DFT results

[r²SCANh] InBaO₂Cl (space group #187): computed band gap = 3.21 eV
[HSE] calcium lanthanum oxide Ca₂La₂O₅ (space group #63): computed band gap = 4.15 eV
[r²SCANh] Ca6N3IF2 (space group P-3m1): computed band gap = 2.80 eV
[HSE] SrCm2HfO6 (space group P21): computed band gap = 5.02 eV
[r²SCAN+rVV10] naquite (FeSi): computed band gap = 0.00 eV; vs expt.: band gap 0.06 eV (electrical transport)
[r²SCAN] silver gold fluoride AgAuF₄ (space group #127): computed band gap = 1.39 eV
[HSE] BiCdSe2Br (space group C2/m): computed band gap = 2.02 eV
[r²SCAN+rVV10] radium neodymium bismuth oxide Ra₂NdBiO₆ (space group #12) (remark: 4f levels left out): computed band gap = 2.65 eV